DFT results

We ran r²SCAN on iron boride (FeB₂) [#62] and found that its volumetric mass density is 6.06 g/cm^3, its energy relative to the most stable decomposition products is 40 meV/atom and its cohesive energy per atom is 5.82 eV atom⁻¹.

We ran GW (G₀W₀@HSE06) on CuHg2GaS4 [I-4] (start: HSE06) and found that its calculated energy gap is 0.95 eV.

We ran r²SCAN on CoPt3 [Pm-3m] (remark: the magnetic order is undecided) and found that its total magnetic moment per atom is 0.00 μB per atom. Experiment gives CoPt3 (Pm-3m) a saturation moment per atom of 0.7 μB.

When C54-TiSi₂ (spin-orbit: if heavy) is calculated with isotropic Eliashberg theory in r2SCAN, the superconducting transition temperature from isotropic Eliashberg theory is 0.0 K.